formula	symmetry	case	method	remark	result	experiment
Al3In	Pm-3m	-	r2SCAN	doubtful: it includes the strain energy of another functional's geometry	ΔH_f 0.18 eV per atom	-
lithium gallium diselenide	R3m	neutral Li vacancy (V_Li), 28-atom host supercell, chemical potentials taken from the elemental phases	PBE	-	defect formation enthalpy ΔH_f 2.73 eV	-
Ag2Cl5Na3	Immm	(0 1 0) facet, 5.5 Å slab	PBEsol	-	surface energy per unit area 0.16 J/m²	-
ordered Sn0.1Ge0.7Si0.2	R3m	Ga on the Si site (Ga_Si) (next to 4 Ge), x_Ga = 25%	LDA	-	N(E) within ~0.4 eV of E_F 0.123 states/eV per atom	-
InGa2As3	P3m1	neutral Ga vacancy (site 1 of 4), 36-atom cell	r2SCAN	doubtful: the moment doesn't fit the electron count, so bands are partly filled on this k-mesh	total spin magnetic moment of the cell 2.198 μ_B; largest single-site spin moment (m_max) 0.287 μ_B	-
AuCu2Ti	P4/mmm	-	rVV10	-	N(E) within ~0.2 eV of E_F 0.763 states/eV per atom; ⟨v_F⟩ 2.647 10⁵ m/s; electron spin polarization in an energy window around E_F 23.96 %; largest single-site spin moment (m_max) 0.346 μ_B	-
aluminium trichloride	C2/m	-	PBEsol+D3	-	atomic volume 21.3 Å³/atom	volume 22.09 Å³/atom (diffraction)
CoNi2Si6	Immm	-	PBE	-	N(E) within ~0.4 eV of E_F 0.172 states/eV per atom	-
PdSe5Ta2	-	neutral Pd vacancy (V_Pd) in a sheet, periodic cell with 32 atoms	PBE	-	electron work function 5.10 eV	-
ordered Mg0.5Cd0.5SnO3	R3	neutral Sn vacancy (V_Sn) (site 2 of 2), 40-atom host supercell, chemical potentials taken from the elemental phases	PBE+D3	doubtful: it includes the strain energy of another functional's geometry	defect formation enthalpy ΔH_f 10.65 eV	-
F3MgN3Pd2Pt	Pm	-	PET-MAD-S 1.6 (machine-learned potential)	-	atomic volume 12.8 Å³/atom	-
dhcp palladium	-	(10-10) facet, 7.1 Å slab	RPBE	doubtful: it includes the strain energy of another functional's geometry	surface energy per unit area 1.16 J/m²	Pd (fcc, Fm-3m): mean surface energy 2.1 J/m²
MgHgSeTe	R3m	Tl substituting for Hg, 25% Tl	PBEsol	-	lattice parameter a 4.430 Å; lattice parameter c 21.91 Å; mean dopant–neighbour distance over the 4 closest atoms 2.908 Å; change in cell volume per atom 2.083 %	-
BaN2Si	Cmce	(0 0 1) facet, 7.6 Å slab	PBE	-	ionisation energy 2.86 eV	-
InO3Sc	P63/mmc	(10-10) facet, 12.0 Å slab	LDA	doubtful: it includes the strain energy of another functional's geometry	surface energy per unit area 1.39 J/m²	-
Hf2PtS8Zr	-	sheet	PBEsol	doubtful: the cell and its end members may not have kept one structure	enthalpy of mixing from the two-dimensional end members HfZrS4 and HfPtS4 of the same structure type 37.42 meV atom⁻¹	-
SnPb3O4	I4mm	sheet, 2 layers	PBE0@PBE	doubtful	ionisation energy 4.54 eV	-
niobium(II) sulfide	P-6m2	(11-20) facet, 9.8 Å slab	PBEsol	-	N(E) within ~0.2 eV of E_F 0.778 states/eV per atom	-
antimonic oxide	C2/c	Ti on the Sb site (Ti_Sb), 1/8 substitution	PBE	-	substitution energy E_sub -3.78 eV	-
Al5Mo	C2/c	Pb on the Al site (Pb_Al) (next to 10 Al and 2 Mo), 1/30 substitution	r2SCAN+SOC	-	N(E) within ~0.4 eV of E_F 0.272 states/eV per atom	-
Ge3Y	C2/c	Lu on the Y site (Lu_Y), 1/8 substitution	PBEsol	-	N(E) within ~0.4 eV of E_F 0.328 states/eV per atom	-
HfAgGa2	P4/mmm	neutral Hf-on-Ga antisite, 32-atom cell, from the pure elements	PBE	-	defect formation enthalpy ΔH_f 1.01 eV	-
tetragonal N3Nb4	-	-	PBE	-	lattice parameter a 4.399 Å; lattice parameter c 8.655 Å	a = 4.386, c = 8.683 Å (γ)
Sr2TiSnO6	I4/m	(100) surface, 11.2 Å film	PBEsol	-	calculated band-gap energy 2.71 eV	-
Cu2NbTi	P4mm	(1 1 0) facet, 6.6 Å slab	r2SCAN	-	N(E) within ~0.2 eV of E_F 0.927 states/eV per atom	-
ordered Ge0.5Si2.5N4	I-4	neutral Si vacancy (V_Si) (site 2 of 2), periodic cell with 28 atoms	r2SCAN	-	average outward movement of the atoms coordinating the defect site 0.181 Å; largest displacement magnitude among host-lattice atoms 0.206 Å	-
titanium orthosilicate	Pnc2	neutral O vacancy (V_O) (next to 1 Si and 2 Ti), periodic cell with 24 atoms	PBE	-	average outward movement of the atoms coordinating the defect site -0.031 Å; largest displacement magnitude among host-lattice atoms 0.081 Å	-
ScInAl2N4	P3m1	(11-20) surface, 8.3 Å film	r2SCAN	-	E_vac − E_CBM 3.14 eV	-
CsLaTe3Zn	Cmcm	-	PET-MAD-S 1.6 (machine-learned potential)	-	atomic volume 39.5 Å³/atom	volume 37.97 Å³/atom (153 K, diffraction)
Y2SeTe2	Amm2	-	LDA	-	atomic volume 33.6 Å³/atom	-
TiMnGa2	Pmmm	(110) surface, 6.6 Å film	LDA	-	net magnetic moment μ 0.57 μ_B/atom	-
InAl2AsSb2	I-4m2	(100) surface, 8.6 Å film	LDA	-	calculated minimum direct band gap 0.656 eV	-